Simulation summary

La1 O6 Sc3 (Imm2)
functional: AM05
hole effective mass (harmonic mean over directions): 1.099 m0

Mg1 S1 (Cmcm)
functional: rVV10
average volume per atom: 20.4 Å^3/atom
experimental value: Mg1 S1 (Fm-3m): volume 17.61 Å³/atom (diffraction)